According to PBEsol, Sc2SnSb [R-3m, #166] has a lowest optical phonon frequency at Γ (imaginary shown as negative) of 107.6 1/cm. According to HSE06, Au2PdIn [I-4m2, #119] (remark: doubtful) has an average electron speed at the Fermi level of 11.04 10⁵ m/s. At the M06 level, BeZnTe2 [Pmc21] shows a calculated bandgap of 3.19 eV. At the LAK level, cubic perovskite BaMoO3 [Pm-3m] (-1% uniaxial strain along [001]) shows an electronic density of states near the Fermi level (within about 0.2 eV) of 0.419 states/eV per atom, a strain energy of -0.268 meV per atom and a uniaxial stress (tension positive) of -1.378 GPa. According to HISS, Ta3TiVN5 [P3m1, #156] has a calculated bandgap of 0.00 eV. At the PET-OMAD-S (machine-learned potential) level, Hg3ZnSe2Te2 [Amm2] shows a mean atomic volume of 29.9 Å3/atom. Experiment gives unstrained TiRh3 (Pm-3m) a volume of 13.96 Å³/atom (diffraction). According to BEEF-vdW, L12 TiRh3 (-1.5% uniaxial deformation along [111]) has a mean atomic volume of 14.3 Å3/atom. At the r2SCAN level, ZnTa2N4 [Fd-3m, #227] shows a lowest optical phonon frequency at Γ (imaginary shown as negative) of -153.8 1/cm.